First-principles data

Ag1 Al3 Sb2 Te2 (#115) / HSE06 / calculated electronic band gap: 1.61 eV
O9 P2 Sn2 (#62) / r2SCAN / calculated electronic band gap: 3.29 eV
Zn2GeP2Se (I-4m2) / HSE06 / calculated electronic band gap: 1.24 eV
In4 Mg1 P4 Te1 (#44) / HSE06 / calculated electronic band gap: 1.59 eV
Cu1 Mg1 N1 (#194) / HSE06 / calculated electronic band gap: 1.01 eV
NaSrTiReO6 (P4mm) / r2SCAN / calculated electronic band gap: 0.00 eV
LiYF4 (I41/a) / DD-r2SCANH with spin-orbit coupling / calculated electronic band gap: 13.65 eV; vs observed: band gap 10.3 eV (scheelite, single crystal)
Bi1 Ga3 In1 K1 Na3 Sb15 (#6) / r2SCAN+rVV10 / calculated electronic band gap: 0.46 eV
La1 Se2 Tl1 (#166), start: r²SCAN / GW (G0W0 from r2SCAN) / calculated electronic band gap: 2.42 eV
Ag1 Nb1 O3 (#161) / DD-RSH-CAM with spin-orbit coupling / calculated electronic band gap: 4.16 eV; vs observed: Ag1 Nb1 O3 (Pbcm): optical gap 2.8 eV (roughly, at an unstated temperature, by optical absorption, on a polycrystal)
Al1 Te1 (#194), start: r²SCAN / GW (G0W0 from r2SCAN) / calculated electronic band gap: 1.95 eV
C12H10 (#14) / HSE06+D3 / calculated electronic band gap: 4.18 eV
Ba1 Na2 O1 (#139) / r2SCAN / calculated electronic band gap: 0.00 eV
monoclinic LaTaO4 / HSE06 / calculated electronic band gap: 5.06 eV
La2 Se5 Zr1 (#62) / r2SCAN+rVV10 / calculated electronic band gap: 1.07 eV
Ca1 Cd1 S2 (#156) / HSE06 / calculated electronic band gap: 2.61 eV
Lu2 Mo1 O6 (#13) / r2SCAN / calculated electronic band gap: 2.56 eV
Ba1 Ga1 Li1 P2 (#119) / r2SCAN / calculated electronic band gap: 0.87 eV
Li1 Ni1 Pd1 Sb1 (#129) / PBEsol / calculated electronic band gap: 0.00 eV
Ge1 O2 (#15) / B3LYP / calculated electronic band gap: 5.19 eV; vs observed: Ge1 O2 (rutile, P42/mnm): band gap 4.68 eV
Cs2 S1 Te2 (#9) / DD-RSH-CAM with spin-orbit coupling / calculated electronic band gap: 1.86 eV
As1 B2 P1 (#31) / HSE06 / calculated electronic band gap: 1.77 eV
TiO2-OI (Pbca) / HSE06 / calculated electronic band gap: 3.62 eV; vs observed: band gap 3.0 eV (brookite)
Al1 Ba2 O6 Ta1 (#225) / HSE06 / calculated electronic band gap: 5.23 eV